Calculated properties

LiInRbKCl6 (space group F-43m, No. 216); PET-OMat-S (machine-learned potential); shear modulus (Hill average) 10.73 GPa; Young's modulus (Hill average) 27.65 GPa; elastic constant C11 32.94 GPa; elastic constant C12 16.17 GPa; elastic constant C44 12.66 GPa; Poisson's ratio (Hill average) 0.288
In2S3 (space group R-3c); MACE-MPA-0 (machine-learned potential); lowest optical phonon at the zone centre (negative if imaginary) 57.47 cm⁻¹
SnPbO2 (space group P4mm, No. 99), +2.4% biaxial strain in the (001) plane; rev-vdW-DF2; volume 19.3 Å³/atom
Cd2YSi2 (space group P-3m1, No. 164); r2SCAN; density of states at the Fermi level 0.323 states/eV per atom
Ni4Fe3Mn (space group I4/mmm, No. 139), +0.5% uniaxial strain along [001]; PBE; magnetic moment 1.67 μB/atom
PtCo (space group P6_3/mmc, No. 194), spins alternating (0001) planes; LDA; density of states within about 0.4 eV of the Fermi level 1.488 states/eV per atom; largest spin moment on one atom 1.800 μB [experiment: PtCo (P4/mmm): ordered moment = 1.7 μB (powder, for Co, neutron diffraction)]
TiNbCo4 (space group F-43m), +1.5% biaxial strain in the (001) plane; PBE; density of states within about 0.2 eV of the Fermi level 1.483 states/eV per atom; spin polarisation near the Fermi level -15.30 %; largest spin moment on one atom 0.468 μB; energy relative to the unstrained cell 5.785 meV/atom; mean in-plane stress, positive in tension 4.925 GPa
MoVS2Se2 (space group P-6m2), -0.75% biaxial strain in the (0001) plane; LDA; magnetic moment 0.07 μB/atom
GaMnCu2Te4 (space group I-4, No. 82), -1.6% biaxial strain in the (001) plane; PBEsol; lattice constant a 5.844 Å; lattice constant c 12.26 Å; density 6.048 g/cm³; mean distance to the nearest neighbour 2.549 Å; shortest distance from Ga to its first shell of neighbours 2.628 Å; longest distance from Ga to its first shell of neighbours 2.628 Å
BiSnBaNaO6 (space group F-43m, No. 216); PBE; formation energy -1.56 eV/atom
FeBiSc2O6 (space group Cm, No. 8), +2% biaxial strain in the (001) plane, other dimensions held; PBEsol; magnetic moment 0.50 μB/atom
cubic BaZrO3 (space group Pm-3m), started as P4mm; SevenNet-0 (machine-learned potential); energy relative to the Pm-3m structure 0.00 meV/atom
Ga2PBr (space group R3m, No. 160); PBE+D3(BJ); bulk modulus 27 GPa
Sn6C5Ge (space group P3m1, No. 156); MACE-MPA-0 (machine-learned potential) (remark: doubtful: it includes the strain energy of another functional's geometry); formation energy 0.70 eV/atom
Cu2Sn3CdO6 (space group P4mm, No. 99); HSE06; calculated band gap 0.00 eV
PtCo2Fe (space group P2/m, No. 10); optB86b-vdW; formation energy -0.03 eV/atom